Simulation summary

Task: estimate the r²SCANh result for Sn5MnSr4O16 (C2/m, #12) (remark: the magnetic order is undecided).
Answer: largest site-resolved magnetic moment 2.61 Bohr magnetons, μ_0M_s 0.09 T and ferromagnetic stabilization energy relative to the lowest competing magnetic order 0.0 meV per magnetic atom

Q: What does r2SCAN give for murdochite-type Ni6MnO8 (Fm-3m) (remark: the magnetic order is undecided)?
A: The largest site-resolved magnetic moment is 2.55 Bohr magnetons, the μ_0M_s is 0.25 T and the ferromagnetic stabilization energy relative to the lowest competing magnetic order is -144 meV per magnetic atom.

Q: What does r2SCAN give for Co6GeB2 (Immm, #71)?
A: The largest site-resolved magnetic moment is 1.36 Bohr magnetons, the μ_0M_s is 0.98 T, the abs(P(E_F)) is 41 % and the ferromagnetic stabilization energy relative to the lowest competing magnetic order is 14 meV per magnetic atom.

Q: What does r2SCAN give for W3Gd2O12 (Pbcn, #60) (remark: the magnetic order is undecided)?
A: The largest site-resolved magnetic moment is 6.86 Bohr magnetons, the μ_0M_s is 0.00 T and the ferromagnetic stabilization energy relative to the lowest competing magnetic order is 0.0 meV per magnetic atom.

Q: What does r2SCAN give for Cr3Mg2SbS8 (R-3m, #166)?
A: The largest site-resolved magnetic moment is 2.75 Bohr magnetons, the μ_0M_s is 0.00 T and the ferromagnetic stabilization energy relative to the lowest competing magnetic order is -3 meV per magnetic atom.

Task: estimate the r2SCAN result for GaEuSi (P-6m2, #187).
Answer: largest site-resolved magnetic moment 6.80 Bohr magnetons, μ_0M_s 0.00 T, abs(P(E_F)) 0.00 % and ferromagnetic stabilization energy relative to the lowest competing magnetic order -11 meV per magnetic atom

Q: What does r2SCAN give for orthorhombic perovskite RhSrO3?
A: The largest site-resolved magnetic moment is 0.50 Bohr magnetons, the μ_0M_s is 0.19 T, the abs(P(E_F)) is 100 % and the ferromagnetic stabilization energy relative to the lowest competing magnetic order is 27 meV per magnetic atom.

Task: estimate the HSE06 result for WCr7Cs24O28 (P1, #1) (remark: the magnetic order is undecided).
Answer: largest site-resolved magnetic moment 1.49 Bohr magnetons, μ_0M_s 0.02 T and ferromagnetic stabilization energy relative to the lowest competing magnetic order -28 meV per magnetic atom

Q: What does r2SCAN give for VCrS3 (R-3, #148)?
A: The largest site-resolved magnetic moment is 2.81 Bohr magnetons, the μ_0M_s is 0.27 T and the ferromagnetic stabilization energy relative to the lowest competing magnetic order is -36 meV per magnetic atom.

Task: estimate the r²SCAN+U result for GdMnO3 (Pnma).
Answer: largest site-resolved magnetic moment 6.85 Bohr magnetons, μ_0M_s 0.60 T and ferromagnetic stabilization energy relative to the lowest competing magnetic order -11 meV per magnetic atom

Task: estimate the PBEsol result for Al18In17MnP36 (Pm, #6) (remark: the magnetic order is undecided).
Answer: largest site-resolved magnetic moment 3.31 Bohr magnetons, μ_0M_s 0.03 T, abs(P(E_F)) 100 % and ferromagnetic stabilization energy relative to the lowest competing magnetic order 2 meV per magnetic atom

Task: estimate the r2SCAN result for Hg3Zr5 (P4/mmm, #123) (remark: the magnetic order is undecided).
Answer: largest site-resolved magnetic moment 0.19 Bohr magnetons, μ_0M_s 0.02 T, abs(P(E_F)) 1 % and ferromagnetic stabilization energy relative to the lowest competing magnetic order 1 meV per magnetic atom

Q: What does HSE06 give for NiGdO2 (C2/m, #12)?
A: The largest site-resolved magnetic moment is 6.88 Bohr magnetons, the μ_0M_s is 0.00 T and the ferromagnetic stabilization energy relative to the lowest competing magnetic order is -6 meV per magnetic atom.

When CrVO4 (Cmcm) is measured, the ordered moment is 2.1 μB (powder, for Cr, 4.2 K, low-resolution neutron diffraction).
Task: estimate the r²SCAN+rVV10 result for orthorhombic CrVO4 (Cmcm).
Answer: largest site-resolved magnetic moment 2.33 Bohr magnetons, μ_0M_s 0.00 T and ferromagnetic stabilization energy relative to the lowest competing magnetic order -19 meV per magnetic atom

Q: What does r2SCAN give for FeW15B16 (C2, #5)?
A: The largest site-resolved magnetic moment is 2.56 Bohr magnetons, the μ_0M_s is 0.00 T, the abs(P(E_F)) is 0.00 % and the ferromagnetic stabilization energy relative to the lowest competing magnetic order is -24 meV per magnetic atom.

Q: What does r2SCAN give for Fe2TbB2 (I4/mmm, #139) (remark: 4f moments left out; the magnetic order is undecided)?
A: The largest site-resolved magnetic moment is 1.67 Bohr magnetons, the μ_0M_s is 0.56 T, the abs(P(E_F)) is 12 % and the ferromagnetic stabilization energy relative to the lowest competing magnetic order is 0.0 meV per magnetic atom.